{"formula": "Al3 B1 S6", "sg": "Cm, monoclinic", "xc": "r2SCAN", "mean atomic volume [Å^3/atom]": 22.9}
{"formula": "CdSi(BO3)2", "sg": "R-3", "xc": "r2SCAN", "mean atomic volume [Å^3/atom]": 9.1}
{"formula": "NaLi5Sn2", "sg": "P4/mmm", "xc": "r2SCAN", "mean atomic volume [Å^3/atom]": 19.1}
{"formula": "Nb-Cu-Ga compound Nb6Cu4Ga3", "sg": "C2/m, monoclinic", "xc": "r2SCAN", "mean atomic volume [Å^3/atom]": 15.0}
{"formula": "RuZn3", "sg": "P63/mmc", "xc": "r2SCAN", "mean atomic volume [Å^3/atom]": 13.4, "experiment": "RuZn3 (I4/mmm): volume 13.80 Å³/atom (293 K, diffraction)"}
{"formula": "B1 Na1 O5 U1", "sg": "Cm, monoclinic", "xc": "r²SCAN+rVV10", "mean atomic volume [Å^3/atom]": 13.3, "experiment": "B1 Na1 O5 U1 (Pbcm): volume 13.28 Å³/atom (diffraction)"}
{"formula": "barium magnesium carbonate", "sg": "R-3, rhombohedral", "xc": "r2SCAN", "mean atomic volume [Å^3/atom]": 12.2, "experiment": "BaMg(CO3)2 (R32): volume 12.21 Å³/atom (diffraction)"}
{"formula": "NaPbSb", "sg": "P63mc", "xc": "r²SCAN+rVV10", "mean atomic volume [Å^3/atom]": 31.6}
{"formula": "ordered Cs0.2Li0.8Cl", "sg": "Cmmm, orthorhombic", "xc": "r2SCAN", "mean atomic volume [Å^3/atom]": 22.4}
{"formula": "Zr2S3", "sg": "C2/m", "xc": "r2SCAN", "mean atomic volume [Å^3/atom]": 20.5}
{"formula": "tetragonal Na3SbS4", "sg": "P-421c", "xc": "r²SCAN+rVV10", "mean atomic volume [Å^3/atom]": 22.7, "experiment": "volume 23.39 Å³/atom (diffraction)"}
{"formula": "AuGaTe2", "sg": "I-42d", "xc": "PBEsol", "mean atomic volume [Å^3/atom]": 29.5}
{"formula": "NbMoTe4 (niobium molybdenum telluride)", "sg": "Cm, monoclinic", "xc": "rev-vdW-DF2", "mean atomic volume [Å^3/atom]": 25.7}
{"formula": "Br2 Pd2 S1", "sg": "I4_1/amd, tetragonal", "xc": "r²SCAN+rVV10", "mean atomic volume [Å^3/atom]": 28.6}
{"formula": "hydrogen chloride", "sg": "R-3c, rhombohedral", "xc": "r²SCAN+D4", "mean atomic volume [Å^3/atom]": 19.7, "experiment": "HCl (Cmc21): volume 19.77 Å³/atom (diffraction)"}
{"formula": "PrRh2Si2", "sg": "I4/mmm", "xc": "r2SCAN", "mean atomic volume [Å^3/atom]": 17.2}
{"formula": "Ba2HgBr6 (barium mercury bromide)", "sg": "R-3, rhombohedral", "xc": "r2SCAN", "mean atomic volume [Å^3/atom]": 34.2}
{"formula": "Sc-Ru-Al compound ScRu2Al", "sg": "P4/mmm, tetragonal", "xc": "r2SCAN", "mean atomic volume [Å^3/atom]": 14.7}
{"formula": "Mg2CuAsS", "sg": "P3m1", "xc": "r2SCAN", "mean atomic volume [Å^3/atom]": 21.0}
{"formula": "LaRuGe3 (lanthanum ruthenium germanide)", "sg": "I4mm, tetragonal", "xc": "PBEsol", "mean atomic volume [Å^3/atom]": 19.4}
{"formula": "Br1 F3 Ti1", "sg": "Cmc2_1, orthorhombic", "xc": "rev-vdW-DF2", "mean atomic volume [Å^3/atom]": 18.6}
{"formula": "KZnP (potassium zinc phosphide)", "sg": "P-6m2, hexagonal", "xc": "r²SCAN+rVV10", "mean atomic volume [Å^3/atom]": 23.8, "experiment": "KZnP (P63/mmc): volume 24.48 Å³/atom (diffraction)"}
{"formula": "Mg2RhH6 (magnesium rhodium hydride)", "sg": "I4/m, tetragonal", "xc": "r2SCAN", "mean atomic volume [Å^3/atom]": 8.0}
{"formula": "beta-antimony tribromide", "xc": "r²SCAN+D4", "mean atomic volume [Å^3/atom]": 34.7, "experiment": "volume 34.31 Å³/atom (diffraction)"}
{"formula": "KLiBe2F6", "sg": "P1", "xc": "r²SCAN+rVV10", "mean atomic volume [Å^3/atom]": 12.6}
{"formula": "Ta-Re compound TaRe", "sg": "Pm-3m, cubic", "xc": "r2SCAN", "mean atomic volume [Å^3/atom]": 16.2}
{"formula": "K2 S2 Te1", "sg": "Cmc2_1, orthorhombic", "xc": "r2SCAN", "mean atomic volume [Å^3/atom]": 29.5}
{"formula": "NaSnAs (sodium tin arsenide)", "sg": "Pca2_1, orthorhombic", "xc": "r2SCAN", "mean atomic volume [Å^3/atom]": 26.0}
{"formula": "lanthanum diarsenide", "sg": "Cc, monoclinic", "xc": "r²SCAN+rVV10", "mean atomic volume [Å^3/atom]": 25.2, "experiment": "volume 24.90 Å³/atom (295 K, diffraction)"}
{"formula": "LaIrB (lanthanum iridium boride)", "sg": "P2_1/c, monoclinic", "xc": "PBE", "mean atomic volume [Å^3/atom]": 19.4}
{"formula": "Zr-Nb-Ga compound ZrNbGa", "sg": "P6_3/mmc, hexagonal", "xc": "r2SCAN", "mean atomic volume [Å^3/atom]": 18.3}
{"formula": "cubic perovskite CsMgH3", "xc": "r2SCAN", "mean atomic volume [Å^3/atom]": 15.3}